1. Na$_{2}$TeF$_{6}$ (space group No. 149): DSH energy at which optical absorption first reaches 10 per micrometre 7.872 eV, reflectivity R(λ = 589 nm) 3.417 %, refractive index at 589 nm 1.454, extinction coefficient at 589 nm 0.000, refractive index at 193 nm 1.619, extinction coefficient at 193 nm 0.000
2. CrSi$_{2}$ (space group No. 70), sheared by +2.25% between the [010] and [100] axes: hybrid DFT (HSE06) energy at which optical absorption first reaches 10 per micrometre 1.429 eV, reflectivity R(λ = 589 nm) 41.73 %, refractive index at 589 nm 4.465, extinction coefficient at 589 nm 0.885, refractive index at 193 nm 3.278, extinction coefficient at 193 nm 3.533 [lab value: CrSi2 (P6222): refractive index 1.214 (at 193.7 nm, polycrystalline film, synchrotron ellipsometry)]
3. MgTa2O6 (space group C2/m): DFT (r2SCAN) energy at which optical absorption first reaches 10 per micrometre 5.253 eV, reflectivity R(λ = 589 nm) 12.50 %, refractive index at 589 nm 2.094, extinction coefficient at 589 nm 0.000, refractive index at 193 nm 2.645, extinction coefficient at 193 nm 1.486 [lab value: MgTa2O6 (P42/mnm): refractive index 2.18 (along c, direct focusing in a polarizing microscope)]
4. HfSi$_{3}$C$_{4}$ (space group No. 38), Pm-ordered: AK13 energy at which optical absorption first reaches 10 per micrometre 3.253 eV, reflectivity R(λ = 589 nm) 25.88 %, refractive index at 589 nm 3.071, extinction coefficient at 589 nm 0.000, refractive index at 193 nm 2.820, extinction coefficient at 193 nm 1.905
5. Si (space group P43212): LC-ωPBE energy at which optical absorption first reaches 10 per micrometre 6.518 eV, reflectivity R(λ = 589 nm) 25.50 %, refractive index at 589 nm 3.040, extinction coefficient at 589 nm 0.000, refractive index at 193 nm 5.022, extinction coefficient at 193 nm 0.077 [lab value: Si (Fd-3m): refractive index 3.42 (infrared)]
6. P$_{2}$S$_{3}$ (space group No. 62): MGGAC energy at which optical absorption first reaches 10 per micrometre 2.115 eV, refractive index at 193 nm 1.874, extinction coefficient at 193 nm 1.669
7. Cu$_{2}$ZnSiSSe$_{3}$ (space group No. 8): DFT (r2SCAN) energy at which optical absorption first reaches 10 per micrometre 2.341 eV, reflectivity R(λ = 589 nm) 27.62 %, refractive index at 589 nm 3.175, extinction coefficient at 589 nm 0.339, refractive index at 193 nm 2.400, extinction coefficient at 193 nm 1.815
8. Sc$_{3}$InO$_{6}$ (space group No. 146): DFT (PBEsol) energy at which optical absorption first reaches 10 per micrometre 4.435 eV, reflectivity R(λ = 589 nm) 15.30 %, refractive index at 589 nm 2.285, extinction coefficient at 589 nm 0.000, refractive index at 193 nm 2.242, extinction coefficient at 193 nm 1.378
9. CaZrNb$_{2}$O$_{8}$ (space group No. 119): DFT (r2SCAN) energy at which optical absorption first reaches 10 per micrometre 4.715 eV, reflectivity R(λ = 589 nm) 13.55 %, refractive index at 589 nm 2.165, extinction coefficient at 589 nm 0.000, refractive index at 193 nm 2.540, extinction coefficient at 193 nm 1.049
10. Ba2BiSbO6 (space group Cm): hybrid DFT (HSE06) energy at which optical absorption first reaches 10 per micrometre 2.457 eV, reflectivity R(λ = 589 nm) 18.39 %, refractive index at 589 nm 2.438, refractive index at 193 nm 2.147, extinction coefficient at 193 nm 0.726
11. PbGe2SSe2 (space group Imm2): AK13 energy at which optical absorption first reaches 10 per micrometre 1.678 eV, reflectivity R(λ = 589 nm) 44.06 %, refractive index at 589 nm 4.436, extinction coefficient at 589 nm 1.474, refractive index at 193 nm 0.988, extinction coefficient at 193 nm 1.908
12. HgTe (space group P3221): DFT (r2SCAN) energy at which optical absorption first reaches 10 per micrometre 1.902 eV, reflectivity R(λ = 589 nm) 50.13 %, refractive index at 589 nm 5.345, extinction coefficient at 589 nm 1.616, refractive index at 193 nm 1.082, extinction coefficient at 193 nm 1.610 [lab value: HgTe (F-43m): refractive index 3.7]
13. Rb2GeClBr3 (space group Immm): DFT (r2SCAN) energy at which optical absorption first reaches 10 per micrometre 1.885 eV, refractive index at 589 nm 2.151, refractive index at 193 nm 1.441, extinction coefficient at 193 nm 0.565
14. Sr2CaB6O12 (space group R-3), on the lattice of Ba2CaB6O12: r²SCANh energy at which optical absorption first reaches 10 per micrometre 8.041 eV, reflectivity R(λ = 589 nm) 5.472 %, refractive index at 589 nm 1.611, extinction coefficient at 589 nm 0.000, refractive index at 193 nm 1.811, extinction coefficient at 193 nm 0.000
15. RbAs4N3O6 (space group P6/mmm): HSE06+D3(BJ) energy at which optical absorption first reaches 10 per micrometre 4.965 eV, reflectivity R(λ = 589 nm) 9.950 %, refractive index at 589 nm 1.922, extinction coefficient at 589 nm 0.000, refractive index at 193 nm 2.273, extinction coefficient at 193 nm 1.054
16. SnGe3Se3Te (space group Amm2), +2% biaxial strain in the (100) plane: r²SCAN0 energy at which optical absorption first reaches 10 per micrometre 1.566 eV, reflectivity R(λ = 589 nm) 59.97 %, refractive index at 589 nm 6.822, extinction coefficient at 589 nm 2.645, refractive index at 193 nm 1.069, extinction coefficient at 193 nm 2.144
17. Ba$_{2}$Sc$_{2}$O$_{5}$ (space group No. 55): DFT (r2SCAN) energy at which optical absorption first reaches 10 per micrometre 4.795 eV, reflectivity R(λ = 589 nm) 12.69 %, refractive index at 589 nm 2.106, extinction coefficient at 589 nm 0.000, refractive index at 193 nm 2.348, extinction coefficient at 193 nm 1.149
18. MgSnSSe (space group P63mc): DD-RSH-CAM energy at which optical absorption first reaches 10 per micrometre 2.962 eV, reflectivity R(λ = 589 nm) 23.62 %, refractive index at 589 nm 2.891, extinction coefficient at 589 nm 0.000, refractive index at 193 nm 1.657, extinction coefficient at 193 nm 1.686
19. NaCuSe (space group No. 67), -2% (001) biaxial strain: DFT (r2SCAN) (remark: doubtful: it relaxed to a cell whose proportions differ from the given one's by over 8%) energy at which optical absorption first reaches 10 per micrometre 3.201 eV, reflectivity R(λ = 589 nm) 16.99 %, refractive index at 589 nm 2.402, extinction coefficient at 589 nm 0.001, refractive index at 193 nm 1.674, extinction coefficient at 193 nm 1.518
20. Mg$_{2}$Ge$_{5}$ZnO$_{8}$ (space group No. 99), pressurized to 0.5 GPa: hybrid DFT (HSE06) energy at which optical absorption first reaches 10 per micrometre 3.856 eV, reflectivity R(λ = 589 nm) 16.71 %, refractive index at 589 nm 2.383, extinction coefficient at 589 nm 0.000, refractive index at 193 nm 2.146, extinction coefficient at 193 nm 1.546
21. C4Se6 (space group P21/c): DD-RSH-CAM+SOC energy at which optical absorption first reaches 10 per micrometre 2.447 eV, reflectivity R(λ = 589 nm) 25.93 %, refractive index at 589 nm 3.075, extinction coefficient at 589 nm 0.003, refractive index at 193 nm 1.993, extinction coefficient at 193 nm 0.856
22. Cd$_{5}$HgSTe$_{5}$ (space group No. 25): M05 (remark: doubtful: the result may have an error that comes from the set-up or the analysis) energy at which optical absorption first reaches 10 per micrometre 2.864 eV
23. BeHgZnS$_{3}$ (space group No. 44): hybrid DFT (HSE06) energy at which optical absorption first reaches 10 per micrometre 3.338 eV, reflectivity R(λ = 589 nm) 19.84 %, refractive index at 589 nm 2.607, extinction coefficient at 589 nm 0.000, refractive index at 193 nm 2.876, extinction coefficient at 193 nm 1.131
24. Ba$_{3}$GeS$_{4}$ (space group No. 123): DFT (LDA) energy at which optical absorption first reaches 10 per micrometre 1.817 eV, reflectivity R(λ = 589 nm) 37.72 %, refractive index at 589 nm 3.577, extinction coefficient at 589 nm 1.423, refractive index at 193 nm 2.112, extinction coefficient at 193 nm 1.789